Simulation summary

compound & symmetry & expt. & theory & mean atomic volume [Å³/atom] \\
\hline
FeAsS & P21/c & volume 14.62 Å³/atom (diffraction) & PET-OMat-S (machine-learned potential) & 14.5 \\